First-principles data

r²SCAN gives Si substituting for Al in CaAl2Se4 (Cccm) (1 in 12) a lattice parameter a of 6.253 angstrom, a b lattice parameter of 10.68 angstrom, a cell parameter along the c axis of 10.68 angstrom, an average distance from the dopant site to its 4 nearest neighbors of 2.442 angstrom and a volumetric strain based on volume per atom of 0.169 %.
r²SCAN predicts that Ni5V3 (Pbam) has a lattice parameter a of 5.111 angstrom, a b lattice parameter of 10.21 angstrom and a cell parameter along the c axis of 3.453 angstrom.
r²SCAN predicts that ordered Ca2AgIn0.5Ga0.5 (R-3m) has a lattice parameter a of 5.259 angstrom and a cell parameter along the c axis of 25.76 angstrom.
r²SCAN predicts that Cu substituting for Pd in W2Ir9Pd (P4/mmm) (1 in 4) has a lattice parameter a of 3.869 angstrom, a cell parameter along the c axis of 11.55 angstrom, an average distance from the dopant site to its 12 nearest neighbors of 2.748 angstrom and a volumetric strain based on volume per atom of -0.340 %.
r²SCAN gives MoRu4Co3 (Cmm2) a lattice parameter a of 5.329 angstrom, a b lattice parameter of 8.310 angstrom and a cell parameter along the c axis of 4.606 angstrom.
r²SCAN predicts that Zr8C4N3O (R-3m) has a lattice parameter a of 6.572 angstrom and a cell parameter along the c axis of 16.16 angstrom.
HSE06 gives substitutional vanadium on the W site in calcium wolframate (CaWO4) (I4_1/amd) (sublattice concentration 1/6) a lattice parameter a of 7.381 angstrom, a cell parameter along the c axis of 6.637 angstrom, an average distance from the dopant site to its 4 nearest neighbors of 1.697 angstrom and a volumetric strain based on volume per atom of -0.837 %.
r²SCAN gives CuCaSb (P6_3/mmc) a lattice parameter a of 4.432 angstrom and a cell parameter along the c axis of 8.239 angstrom. In the lab, it shows a = 4.451, c = 8.146 Å (diffraction).
r²SCAN gives Ga2ZnPdLa (I-4m2) a lattice parameter a of 4.375 angstrom, a cell parameter along the c axis of 10.24 angstrom, a density ρ of 7.623 g/cm3, a mean nearest-neighbor separation of 2.695 angstrom and a shortest interatomic distance d_min of 2.522 angstrom.
HSE06 predicts that substitutional Sn on the Pb site (8-fold site) in lead(II) zirconate (PbZrO3) (Pbam) (sublattice concentration 1/8) has a lattice parameter a of 5.907 angstrom, a b lattice parameter of 11.80 angstrom, a cell parameter along the c axis of 8.205 angstrom, an average distance from the dopant site to its 8 nearest neighbors of 2.742 angstrom and a volumetric strain based on volume per atom of -0.156 %.
r²SCAN gives Y6Sb5Se (C2/m) a lattice parameter a of 7.529 angstrom, a b lattice parameter of 13.02 angstrom and a cell parameter along the c axis of 7.520 angstrom.
PBEsol predicts that Al5Ga4Zn (P2/m) has a lattice parameter a of 2.888 angstrom, a b lattice parameter of 2.887 angstrom, a cell parameter along the c axis of 19.67 angstrom, a density ρ of 4.854 g/cm3, a mean nearest-neighbor separation of 2.817 angstrom and a β angle of the conventional unit cell of 90.31 °.
r²SCAN predicts that double perovskite InSr2SbO6 has a lattice parameter a of 5.736 angstrom, a b lattice parameter of 5.754 angstrom and a cell parameter along the c axis of 9.926 angstrom.
r²SCAN predicts that ordered Cd0.5Zn0.5Se0.875Te0.125 (P3m1) has a lattice parameter a of 4.187 angstrom and a cell parameter along the c axis of 27.85 angstrom.
r²SCAN predicts that substitutional K on the Sr site in MgSrH4 (Cmc2_1) (x_K = 8.33%) has a lattice parameter a of 3.974 angstrom, a b lattice parameter of 13.47 angstrom, a cell parameter along the c axis of 5.560 angstrom, an average distance from the dopant site to its 10 nearest neighbors of 2.768 angstrom and a volumetric strain based on volume per atom of 0.053 %.
r2SCAN+rVV10 gives substitutional Cr on the Ta site in TaHfSe2Te2 (Cm) (x_Cr = 25%) a lattice parameter a of 14.55 angstrom, a b lattice parameter of 3.743 angstrom, a cell parameter along the c axis of 6.466 angstrom, an average distance from the dopant site to its 6 nearest neighbors of 2.665 angstrom and a volumetric strain based on volume per atom of 0.985 %.